With r2SCAN+DMFT at 600 K, paramagnetic, we obtain for HfTi3O8 [P2/c] a max. local √⟨m_z²⟩ (DMFT) of 1.13 Bohr magnetons and a largest long-lived local moment along one axis in paramagnetic DMFT of 0.04 Bohr magnetons.
Calculations on olivine MnPO4 with PBEsol+DMFT at 600 K, paramagnetic yield a max. local √⟨m_z²⟩ (DMFT) of 4.00 Bohr magnetons, a largest long-lived local moment along one axis in paramagnetic DMFT of 3.93 Bohr magnetons and a calculated energy gap of the paramagnetic state from dynamical mean-field theory of 1.86 eV.
With r2SCAN+DMFT at 600 K, paramagnetic, we obtain for Ca2RhO4 [Cmce, No. 64] a max. local √⟨m_z²⟩ (DMFT) of 1.37 Bohr magnetons, a largest long-lived local moment along one axis in paramagnetic DMFT of 0.48 Bohr magnetons and a DMFT gap in the paramagnetic phase of 0.0 eV.
Calculations on HfV3O9 [Cc, No. 9] with r2SCAN+DMFT at 600 K, paramagnetic yield a max. local √⟨m_z²⟩ (DMFT) of 1.56 Bohr magnetons and a largest long-lived local moment along one axis in paramagnetic DMFT of 0.85 Bohr magnetons.
Calculations on Ni3AlO6 [P-3m1, No. 164] with PBEsol+DMFT at 600 K, paramagnetic yield a max. local √⟨m_z²⟩ (DMFT) of 1.89 Bohr magnetons, a largest long-lived local moment along one axis in paramagnetic DMFT of 1.85 Bohr magnetons and a calculated energy gap of the paramagnetic state from dynamical mean-field theory of 0.0 eV.
Calculations on Y3NiAlS7 [P63, No. 173] with r2SCAN+DMFT at 600 K, paramagnetic yield a max. local √⟨m_z²⟩ (DMFT) of 1.81 Bohr magnetons, a largest long-lived local moment along one axis in paramagnetic DMFT of 1.72 Bohr magnetons and a calculated energy gap of the paramagnetic state from dynamical mean-field theory of 2.46 eV.
Calculations on CaVTeO6 [P-31c] with r2SCAN+DMFT at 600 K, paramagnetic yield a max. local √⟨m_z²⟩ (DMFT) of 1.51 Bohr magnetons and a largest long-lived local moment along one axis in paramagnetic DMFT of 0.97 Bohr magnetons.
Calculations on Ni2GeO4 [Fd-3m, No. 227] with PBEsol+DMFT at 600 K, paramagnetic yield a max. local √⟨m_z²⟩ (DMFT) of 1.91 Bohr magnetons, a largest long-lived local moment along one axis in paramagnetic DMFT of 1.88 Bohr magnetons and a calculated energy gap of the paramagnetic state from dynamical mean-field theory of 4.2 eV.
Calculations on grattarolaite (Fe3O3(PO4)) [R3m, No. 160] with PBEsol+DMFT at 600 K, paramagnetic yield a max. local √⟨m_z²⟩ (DMFT) of 4.74 Bohr magnetons, a largest long-lived local moment along one axis in paramagnetic DMFT of 4.71 Bohr magnetons and a calculated energy gap of the paramagnetic state from dynamical mean-field theory of 4.56 eV.
Calculations on rock-salt NiO with r2SCAN+DMFT at 600 K, paramagnetic yield a max. local √⟨m_z²⟩ (DMFT) of 1.91 Bohr magnetons, a largest long-lived local moment along one axis in paramagnetic DMFT of 1.88 Bohr magnetons and a calculated energy gap of the paramagnetic state from dynamical mean-field theory of 5.0 eV. Experiment gives it a band gap of 4.3 eV (rocksalt (cubic)).
With PBEsol+DMFT at 600 K, paramagnetic, we obtain for Sr4NdMn5O15 [C2/m, No. 12] (remark: 4f moments left out; 4f levels left out) a max. local √⟨m_z²⟩ (DMFT) of 3.38 Bohr magnetons, a largest long-lived local moment along one axis in paramagnetic DMFT of 3.18 Bohr magnetons and a DMFT gap in the paramagnetic phase of 0.0 eV.